{"compound": "Lu₅Ge₃", "space_group": "P6₃/mcm, no. 193", "method": "r2SCAN", "E_f [eV/atom]": -0.9, "expt.": "formation enthalpy = -744.8 kJ/mol (298.15 K)"}
{"compound": "epsilon-tellurium tetraiodide", "method": "B3LYP", "remark": "it relaxed far from the starting structure", "a-axis length [Å]": 26.784, "c [Å]": 18.040, "expt.": "a = 16.12, c = 11.2 Å (tetragonal, X-ray diffraction)"}
{"compound": "scheelite-type SrMoO4", "space_group": "I41/a", "system": "on the r2SCAN structure", "method": "diffusion Monte Carlo", "cohesive energy per atom [eV/atom]": 5.76}
{"compound": "tetragonal sodium thioantimonate", "space_group": "P4̄2₁c, no. 114", "method": "HSE06+D3", "mean atomic volume [Å3/atom]": 21, "expt.": "volume = 23.39 Å³/atom (diffraction)"}
{"compound": "zinc-blende indium phosphide", "method": "PET-OMAD, harmonic, on a structure that the potential relaxed and DFT didn't", "remark": "without LO-TO splitting", "highest Γ-point phonon frequency [cm⁻¹]": 295, "expt.": "highest zone-centre phonon = 302 cm⁻¹ (zinc blende, confocal micro-Raman)"}
{"compound": "filled skutterudite CaFe₄Sb₁₂", "method": "MS2", "magnetic moment [Bohr magnetons per atom]": 0.1}
{"compound": "pyrite-type ruthenium disulfide", "system": "geometry optimized with r2SCAN", "method": "mTASK", "calculated minimum direct band gap [eV]": 1.44, "expt.": "smallest direct gap = 1.85 eV"}
{"compound": "Sr₅Nb₄O₁₅", "space_group": "P3̄c1, no. 165", "method": "r2SCAN", "a-axis length [Å]": 5.671, "c [Å]": 22.955, "expt.": "a = 5.655 Å (powder X-ray diffraction)"}
{"compound": "cadmium thiogallate (CdGa₂S₄)", "method": "OFR2", "mean atomic volume [Å3/atom]": 22, "expt.": "volume = 22.37 Å³/atom (diffraction)"}
{"compound": "Gd(NO₃)(OH)₂", "space_group": "P2₁, no. 4", "system": "geometry optimized at the r²SCAN+rVV10 level", "method": "HISS", "calculated minimum direct band gap [eV]": 6.44}
{"compound": "Ti₂GeC MAX phase", "method": "LDA", "longitudinal sound velocity [km/s]": 7.59, "transverse acoustic velocity [km/s]": 4.52, "T_D [K]": 638, "expt.": "Debye temperature = 728 K (211 MAX phase, from elastic constants)"}
{"compound": "HoPO4", "space_group": "I41/amd", "method": "LAK", "elastic modulus C33 [GPa]": 375, "elastic modulus C44 [GPa]": 75.5, "elastic modulus C66 [GPa]": 18.8}